DFT results

## Cs2TlNiF6 in Fm-3m, at 15 GPa
DFT (r2SCAN) results
density of states within about 0.2 eV of the Fermi energy: 0.066 states/eV per atom
spin polarization ratio near the Fermi energy: -47.14 %
maximum atom-resolved spin moment: 1.450 μ_B

## LaRu2BiO6 in R32
DFT (PBE) results
total magnetic moment per atom: 0.16 μ_B/atom

## LaF3 in P-3m1, at 12 GPa
AM05 results
volume per atom: 15.4 A^3/atom
lab value: LaF3 (P-3c1) at ambient pressure: volume 13.80 Å³/atom (diffraction)

## Ru₂Ni in P-3m1
DFT (PBEsol) results
volume per atom: 12.6 A^3/atom

## AgAu₃O₂ in R-3m, +0.75% biaxial strain in the (0001) plane
TPSS results
hole conductivity effective mass (directional harmonic mean): 0.355 mₑ
E(ε) − E(0): 0.289 meV per atom
average in-plane stress (tensile positive): 0.396 GPa

## CrVO3 in R-3
RPBE results
density of states within about 0.2 eV of the Fermi energy: 0.525 states/eV per atom
spin polarization ratio near the Fermi energy: -99.99 %
maximum atom-resolved spin moment: 2.580 μ_B

## rock-salt InSe in Fm-3m
DFT (r2SCAN) results
remark: without LO-TO splitting
highest optical phonon frequency at Γ: 92 cm⁻¹
lab value: InSe (gamma (layered), R3m): highest zone-centre phonon 227 cm⁻¹ (Raman)

## Fe₂GaO₄ in Imma, -1.2% biaxial strain in the (001) plane
DFT (PBE) results
remark: doubtful
density of states within about 0.4 eV of the Fermi energy: 0.515 states/eV per atom
spin polarization ratio near the Fermi energy: 3.47 %

## cubic perovskite strontium titanate, -3.6% biaxial strain in the (110) plane
GW (G₀W₀@PBE) results
calculated band gap: 3.17 eV
lab value: unstrained SrTiO3 (Pm-3m): band gap 3.2 eV (bulk)

## ScNbSi₂ in Amm2
PET-OMat-S (machine-learned potential) results
volume per atom: 17.0 A^3/atom

## cubic perovskite cesium cadmium fluoride, -2% uniaxial strain along [110]
DFT (PBE) results
E(ε) − E(0): 1.428 meV per atom
axial stress under uniaxial loading (tensile positive): -1.222 GPa

## ZnO (zinc oxide) in P4₂/mmc
MACE-MPA-0 (machine-learned potential) results
E_f: -1.28 eV per atom
lab value: ZnO (hexagonal, P63mc): formation enthalpy -350.5 kJ/mol (298 K)